First-principles data

With GGA-PBEsol, we obtain for zinc aluminate spinel (+3.6% (111) biaxial strain, out-of-plane dimension fixed) a hole mass (harmonic mean over directions) of 0.830 m_e, an energy relative to the unstrained cell of 34.52 meV/atom and a mean in-plane stress, positive in tension of 15.22 GPa. Calculations on AlCuS$_{2}$ (space group R$\bar{3}$m, #166) with r²SCAN yield a hole mass (harmonic mean over directions) of 0.737 m_e. Experiment gives AlCuS2 (I-42d) a hole mass of 1.1 m_e (single crystal, heavy holes, topmost valence band V1, from exciton translation mass 1.0-1.3, exciton reflectivity analysis). With HLE17, we obtain for In$_{3}$Y$_{4}$BN$_{8}$ (space group P3m1, #156) (at a pressure of 2.5 GPa) (remark: doubtful) a hole mass (harmonic mean over directions) of 0.362 m_e. With TPSS, we obtain for BeCuGaSe$_{3}$ (space group Cc, #9) (remark: doubtful) a hole mass (harmonic mean over directions) of 0.378 m_e. With GGA-PBEsol, we obtain for AgLi$_{2}$IrH$_{6}$ (space group P$\bar{3}$m1, #164) a hole mass (harmonic mean over directions) of 0.602 m_e, a shear modulus (Hill average) of 14.14 GPa, a Young's modulus (Hill average) of 37.64 GPa, an elastic constant C11 of 65.33 GPa and an elastic constant C12 of 13.63 GPa. Calculations on PbCO3 (space group Pmmn) with mTASK (remark: doubtful) yield a hole mass (harmonic mean over directions) of 2.861 m_e. With GGA-PBEsol, we obtain for Sr$_{2}$NbN$_{3}$ (space group C2/c, #15) (+2% (001) biaxial strain) a hole mass (harmonic mean over directions) of 1.962 m_e, an energy relative to the unstrained cell of 5.778 meV/atom and a mean in-plane stress, positive in tension of 2.696 GPa. With GLLB-SC, we obtain for Cd$_{3}$Zn$_{2}$STe$_{4}$ (space group Cm, #8) (at a pressure of 3 GPa) a hole mass (harmonic mean over directions) of 0.242 m_e. With mBJ, we obtain for cubic calcium fluoride (uniaxial strain ∥ [111]: -0.5%) a hole mass (harmonic mean over directions) of 2.314 m_e. With DFT-LDA, we obtain for fcc Ar (space group Fm-3m) (at 6 GPa) a hole mass (harmonic mean over directions) of 1.217 m_e. With TASK, we obtain for Al5P2AsSb2 (space group Imm2) a hole mass (harmonic mean over directions) of 0.299 m_e. Calculations on Mo3WO12 (space group Cm) (+3% biaxial strain in the (001) plane) with rev-vdW-DF2 (remark: doubtful) yield a hole mass (harmonic mean over directions) of 1.952 m_e. Calculations on BaMg2P2O8 (space group P-3) (-3% biaxial strain in the (0001) plane) with HSE (remark: doubtful) yield a hole mass (harmonic mean over directions) of 4.845 m_e. Calculations on wurtzite CdTe (space group P63mc) (-0.8% biaxial strain in the (10-10) plane) with GGA-PBEsol yield a hole mass (harmonic mean over directions) of 0.176 m_e, an energy relative to the unstrained cell of 0.962 meV/atom and a mean in-plane stress, positive in tension of -0.507 GPa. Experimentally, unstrained CdTe (F-43m) has a hole mass of 0.72 mₑ (of the heavy hole). With r²SCAN, we obtain for Sr$_{3}$Mg$_{2}$Li$_{2}$As$_{4}$ (space group P$\bar{3}$m1, #164) a hole mass (harmonic mean over directions) of 0.349 m_e. With r²SCAN, we obtain for CsScSSe (space group R3m, #160) a hole mass (harmonic mean over directions) of 0.493 m_e, a shear modulus (Hill average) of 28.48 GPa, a Young's modulus (Hill average) of 70.91 GPa, an elastic constant C11 of 84.46 GPa and an elastic constant C12 of 24.92 GPa.